DFT results

When the (11-20) face of trigonal C1 Mo1 N1 Nb1 (P3m1) (thickness t = 8.8 Å) is calculated with PBE, the work function is 3.80 eV.

We ran PBEsol on the (10-10) surface of Zr2AlN (P63/mmc) (14.0 Å film) and found that its work function is 3.84 eV.

When the (100) face of tetragonal P2 Pd2 Sr1 (I4/mmm) (thickness t = 6.3 Å) is calculated with r2SCAN, the work function is 3.71 eV.

When a thin film exposing the (11-20) face of Ni1 Se1 (~10 Å thick, outermost Se replaced by Te) is calculated with PBE+D2, the work function is 4.52 eV.

When the (110) face of tetragonal Ir1 La1 P1 (I4<sub>1</sub>md) (thickness t = 7.3 Å) is calculated with r2SCAN, the work function is 3.39 eV.

When the (110) face of CsCl-type IrAl (thickness t = 6.3 Å) is calculated with PBEsol, the work function is 5.08 eV.

We ran PBE on a freestanding sheet of Nb1 Se2 and found that its work function is 4.96 eV.

When the (010) face of monoclinic C1 Hf1 N1 Zr1 (P2<sub>1</sub>/m) (thickness t = 9.7 Å) is calculated with PBEsol, the work function is 3.28 eV.

When a freestanding sheet of monoclinic As2 Cl2 Sc1 V1 (Pm) (layer count 1) is calculated with r²SCAN+rVV10 (remark: doubtful), the work function is 5.24 eV.

We ran PBEsol on the (11-20) face of rhombohedral Al4 Ti1 (R-3m) (thickness t = 7.3 Å) and found that its work function is 3.81 eV.

We ran r2SCAN on a thin film exposing the (100) face of Sb2 Th1 (thickness ≈ 9 Å) and found that its work function is 4.94 eV.

We ran PBEsol on the (100) face of tetragonal Co1 Si3 Th1 (I4mm) (thickness t = 10.3 Å) and found that its work function is 4.03 eV.

When the (100) face of monoclinic Ge2 Nb1 Si2 Ti1 (C2) (thickness t = 6.4 Å) is calculated with PBE, the work function is 4.08 eV.

When the (110) surface of WGeSi (I4mm) (6.9 Å film) is calculated with PBEsol, the work function is 4.40 eV.

We ran PBE+D3(BJ) on the (0001) face of beta-Sn<sub>3</sub>N<sub>4</sub> (thickness t = 8.7 Å) and found that its work function is 5.54 eV.

We ran r2SCAN on the (110) face of cubic Cu1 Se1 (F-43m) (thickness t = 3.8 Å) and found that its work function is 5.83 eV.

We ran r²SCAN+rVV10 on the (11-20) face of rhombohedral Ag1 Al1 Au1 (R3m) (thickness t = 5.9 Å) and found that its work function is 4.36 eV.

We ran PBE on the (100) face of orthorhombic Hf1 O4 Zr1 (Cmmm) (thickness t = 3.5 Å) and found that its work function is 5.84 eV.

We ran rev-vdW-DF2 on the (110) face of fluorite-type Al<sub>2</sub>Cu (Fm-3m) (thickness t = 10.1 Å) and found that its work function is 4.65 eV.

We ran PW91 on the (0001) face of rhombohedral Sb (R-3m) (thickness t = 11.0 Å) and found that its work function is 4.46 eV. As measured, Sb (R-3m) has a work function of 4.55 eV (polycrystal, preferred literature value).

When the (0001) face of hexagonal Ag3 Zn1 (P6<sub>3</sub>/mmc) (thickness t = 11.6 Å) is calculated with r2SCAN, the work function is 4.64 eV.

We ran PBE on the (110) face of tetragonal C1 Hf2 N1 (P4/mmm) (thickness t = 4.6 Å) and found that its work function is 2.64 eV.

When the (111) face of β-Co (thickness t = 10.0 Å) is calculated with PBEsol (remark: doubtful), the work function is 4.35 eV. Experiment gives Co (fcc, Fm-3m) a work function of 5 eV.

We ran PBEsol on the (100) face of orthorhombic Mo2 Nb1 (Fmmm) (thickness t = 4.8 Å) and found that its work function is 4.00 eV.

When a thin film exposing the (10-10) face of Au1 Cu1 Sb2 (~11 Å thick, outermost Sb replaced by Pb) is calculated with PBE+D3, the work function is 3.82 eV.

When the (100) face of C49 TiSi<sub>2</sub> (Cmcm) (thickness t = 3.5 Å) is calculated with optB88-vdW, the work function is 4.50 eV. In experiments on TiSi2 (Fddd), the work function is 4.53 eV (photoemission in ultrahigh vacuum).

We ran LDA on the (001) face of FeB-type LaSi (Pnma) (thickness t = 5.9 Å) and found that its work function is 3.13 eV.

When the (110) face of N1 Ti1 (thickness t = 8.9 Å) is calculated with revPBE, the work function is 2.88 eV. When N1 Ti1 (Fm-3m) is measured, the work function is 3.74 eV (approximate value).

When the (100) face of tetragonal Hf1 N2 Ti1 (P4/nmm) (thickness t = 6.3 Å) is calculated with PBE, the work function is 3.44 eV.

We ran PBEsol+D3 on the (111) surface of Cu (Fm-3m) (10.5 Å film) and found that its work function is 4.58 eV. Measurements on the (111) surface of Cu (Fm-3m) find a work function of 4.94 eV (single crystal, (111) face, clean surface).

We ran r²SCAN+SOC on the (111) face of alpha′-Ag<sub>3</sub>In (thickness t = 14.7 Å) and found that its work function is 4.40 eV.

We ran r2SCAN on the (11-20) surface of IrAl3 (R-3m) (7.2 Å film) and found that its work function is 4.34 eV.